DFT results

Task: estimate the PBEsol result for CuRu₈ in I4/mmm, no. 139.
Answer: electronic DOS in a window of about ±0.2 eV centered on the Fermi energy 0.869 states/eV per atom, Voigt–Reuss–Hill shear modulus 179.3 GPa, E_VRH 451.0 GPa, second-order elastic constant C11 557.5 GPa, second-order elastic constant C12 152.9 GPa and second-order elastic constant C13 219.2 GPa

Q: What does PET-MAD-S 1.6 (machine-learned potential) give for AuSc₂Si₃ in P6̄m2, no. 187 (remark: doubtful: it relaxed to a cell whose proportions differ from the given one's by over 8%; without LO-TO splitting)?
A: The top zone-centre optical mode is 382 cm⁻¹.

Task: estimate the PBEsol+SOC result for MgTaRu2 in P4/mmm (remark: without LO-TO splitting).
Answer: top zone-centre optical mode 329 cm⁻¹

Task: estimate the vdW-DF result for AgAsPdSbSr in P4/nmm, no. 129.
Answer: electronic DOS in a window of about ±0.2 eV centered on the Fermi energy 0.428 states/eV per atom

Task: estimate the PBEsol result for Al₂As₅In₂Sc in R3m, no. 160 (remark: doubtful).
Answer: effective mass of electrons 2.91 m_0

Experiment gives Pt3Al (P4/mbm) a formation enthalpy of -280 kJ/mol, or -0.7255 eV/atom (quoted from the de Boer 1988 and Pretorius 1991 compilations).
Task: estimate the PET-OMAD-S (machine-learned potential) result for Pt3Al in I4/mmm.
Answer: E_f -0.6 eV/atom

Task: estimate the WC result for HgMg₅S₄Se₂ in P3m1, no. 156.
Answer: effective mass of electrons 0.20 m_0

Task: estimate the HSE06 result for SnGe8Si3 in P3m1.
Answer: calculated band gap 0.2 eV